Q: What does DFT-HSE06 give for rhombohedral GaLaO3?
A: The volume per atom is 11.8 A^3/atom.
When GaLaO3 (R-3c) is measured, the volume is 11.91 Å³/atom (diffraction).

Task: estimate the DFT-PBE result for CeMg4As4 (C2/m).
Answer: volume per atom 25.1 A^3/atom